Computed values

formula & symmetry & system & theory & volume [Å³/atom] & experiment \\
\hline
Pt$_{2}$Se$_{3}$Te & P3m1, #156 & under 2 GPa pressure & LDA & 20 & - \\
InIr$_{2}$Y$_{2}$ & Immm, #71 & +3% (100) biaxial strain & PBEsol & 22 & - \\
PdScAs & F$\bar{4}$3m, #216 & - & vdW-DF-cx & 19 & - \\
AgTeF$_{6}$ & Fm$\bar{3}$m, #225 & - & MS1 & 20 & - \\
MgMoN2 & P63/mmc & +1% uniaxial strain along [0001] & BEEF-vdW & 10 & unstrained MgMoN2 (P63/mmc): volume 9.68 Å³/atom (298 K, diffraction) \\
AlSc$_{2}$N$_{3}$ & I4/mmm, #139 & +2.25% strain applied along the [001] axis & PBEsol & 11 & - \\
NiPtMoTi & Pmmm, #47 & - & HSEsol & 14 & - \\
SnSi3 & P3m1 & - & PET-OMAD-S (machine-learned potential) & 23 & - \\
Ga$_{2}$Cu$_{2}$ScLa & P$\bar{3}$m1, #164 & under 3 GPa pressure & PET-OMAD-S (machine-learned potential) & 18 & - \\
Al$_{4}$Ru$_{5}$Ta & P4/mmm, #123 & - & PET-OMat-S (machine-learned potential) & 14 & - \\
delafossite AgAlO2 & R-3m & - & r2SCAN+rVV10 & 11 & AgAlO2 (P63/mmc): volume 11.09 Å³/atom (diffraction) \\
BeMgZn2S4 & P-42m & -1% biaxial strain in the (100) plane & AM05 & 19 & - \\
Au$_{2}$BeGeO$_{4}$ & I$\bar{4}$, #82 & - & r2SCAN+D3(BJ)-ATM & 12 & - \\
NbSeS$_{4}$ & C2/c, #15 & - & rVV10 & 23 & - \\
SrNa$_{2}$S$_{2}$ & P$\bar{3}$m1, #164 & - & PBEsol & 24 & - \\
CdZn$_{3}$Be$_{2}$SeS$_{3}$Te$_{2}$ & P1, #1 & - & r2SCAN+SOC & 22 & - \\
RbNaZn2P2 & P4mm & - & optB88-vdW & 23 & - \\
copper & - & - & r2SCAN+D3(BJ) & 11 & volume 11.81 Å³/atom (diffraction) \\
In3GaAl2N6 & P3m1 & -1.2% biaxial strain in the (0001) plane & r2SCAN & 13 & - \\
InCu$_{2}$LaO$_{4}$ & P$\bar{3}$m1, #164 & +1.5% (0001) biaxial strain & r2SCAN+rVV10 & 16 & - \\
Au3AsSe4 & P-43m & - & PBEsol & 21 & - \\
NbPt2 & Immm & - & r2SCAN & 16 & volume 15.60 Å³/atom (diffraction) \\
In$_{9}$Al$_{3}$Ru$_{4}$ & P1, #1 & - & r2SCAN & 21 & - \\
Al$_{5}$N$_{2}$P$_{3}$ & R3m, #160 & - & r2SCAN & 16 & - \\